Simulation summary

Calculations on PbTi<sub>3</sub> [No. 63] with PET-OMat-S (machine-learned potential) yield a B<sub>0</sub> of 103 GPa.
In experiments on In0.8Ga0.2N (alloy, P63mc), the band gap is 0.98 eV (film, 10 K, photoluminescence). With DFT-HSE06, we obtain for ordered In<sub>0.8</sub>Ga<sub>0.2</sub>N [No. 87] a computed min. direct gap of 2.127 eV.
Calculations on SnCdAs<sub>2</sub> [No. 8] with DFT-HSE06 yield an electronic DOS in a window of about ±0.2 eV centered on the Fermi energy of 0.058 states/eV per atom.
Calculations on NbRb<sub>3</sub>O<sub>4</sub> [No. 121] with DFT-PBEsol yield a ΔE<sub>f</sub> of -2.21 eV/atom.
Calculations on Ni2AgCuAl6 [P3m1] (+3% shear strain between [0001] and [11-20]) with MACE-MPA-0 (machine-learned potential) yield an elastic strain energy of 2.515 meV/atom and a shearing stress (τ) of 1.785 GPa.
Calculations on BiGa<sub>2</sub>Pd<sub>8</sub> [No. 12] with SevenNet-0 (machine-learned potential) yield a ΔE<sub>f</sub> of -0.44 eV/atom.
With MACE-MPA-0 (machine-learned potential), we obtain for ScAl<sub>3</sub>O<sub>6</sub> [No. 148] a ΔE<sub>f</sub> of -3.09 eV/atom.
With TM, we obtain for IrN<sub>2</sub> [No. 14] an average electron effective mass of 1.47 mₑ.